First-principles data

## Y2VPO8 in I-4m2
SevenNet-l3i5 (machine-learned potential) results
volume: 13.1 Å³ per atom

## Zr4PtZn in C2/m, (100) surface, 21.4 Å thin film
DFT-PBE results
density of states within about 0.2 eV of the Fermi level: 1.006 states/eV per atom

## cubic Laves phase YAl2, neutral Y_Al defect, 24-site supercell
DFT-r2SCAN results
density of states within about 0.4 eV of the Fermi level: 0.506 states/eV per atom

## Si6CGe5 in Cm, Ga_Si defect (site 3 of 6), 1/18 substitution
DFT-PBEsol results
density of states within about 0.4 eV of the Fermi level: 0.115 states/eV per atom

## PtSSe, free-standing 2D crystal
DFT-PBEsol results
remark: doubtful
electron affinity: 4.79 eV

## diamond (C), (110) surface, 12.6 Å layer with hydrogen surface passivation
DFT-PBE results
electron affinity: 0.97 eV

## β-WP2
DFT-PBEsol results
lattice constant a: 3.151 Å
lattice constant b: 11.14 Å
lattice constant c: 4.956 Å
density: 9.386 g/cm³
mean distance to the nearest neighbour: 2.265 Å
shortest distance between two atoms: 2.160 Å
experiment: a = 3.164, c = 4.98 Å (orthorhombic Cmc2_1, powder X-ray diffraction, on the paper's own axes), density 9.17 g/cm³ (MoP2 type)

## PdAs2 in Pa-3
DFT-HSE06 results
theoretical band gap: 0.00 eV